First-principles data

- C₁₂F₈AuN₅O₃ (space group C2, no. 5): CAM-B3LYP calculated minimum direct energy gap 6.153 eV
- HgPbZn2Te4 (space group C2/m): DFT-r2SCAN formation energy -0.2 eV/atom
- Ti3Pb (space group I4/mmm): DFT-PBEsol average volume per atom 18 Å^3/atom
- V3SiO (space group Cmcm): HISS average volume per atom 11 Å^3/atom
- C₄H₁₂F₄O₂S₂Sn₂ (space group P-1, no. 2), under an applied pressure of 4.5 GPa: PBEsol0 calculated bandgap energy 5.6 eV
- MgHf₄Co₅ (space group P4/mmm, no. 123): MACE-MPA-0 (machine-learned potential) (remark: without LO-TO splitting) highest-frequency Γ mode without LO–TO splitting 296 cm-1
- Hf6VSb2 (space group P-62m), +5.4% shear strain between [1-100] and [0001]: SCAN+rVV10 D(E) averaged from about 0.2 eV below to about 0.2 eV above E_F 0.762 states/eV per atom
- LiLa₂RuO₆ (space group C2/m, no. 12), -3.6% biaxial (001) strain at constant perpendicular cell length: DFT-r2SCAN largest atomic spin magnetic moment 1.981 μB, strain energy per atom 33.54 meV per atom, mean biaxial stress (tension positive) -13.00 GPa [observed: unstrained LiLa2RuO6 (P21/c): ordered moment = 2.2 μB (powder, for Ru, neutron diffraction)]